Task: estimate the optPBE-vdW result for CePdGa6 (space group P4/mmm).
Answer: net magnetic moment μ 0.10 Bohr magnetons per atom
Measurements on it find a saturation moment per atom of 0.1375 μB (layered tetragonal, single crystal, in a saturating field, 2 K, SQUID magnetization).

Task: estimate the PBEsol result for rhombohedral Ba2AuAs (space group R-3m).
Answer: CBM effective mass 0.23 mₑ

Task: estimate the PBEsol result for ZrNb2Mo3 (space group P4/mmm).
Answer: room-temperature resistivity 10.1 μΩ cm

Q: What does GAM give for orthorhombic Sr4SbAs (space group Cmcm)?
A: The K0 is 25 GPa.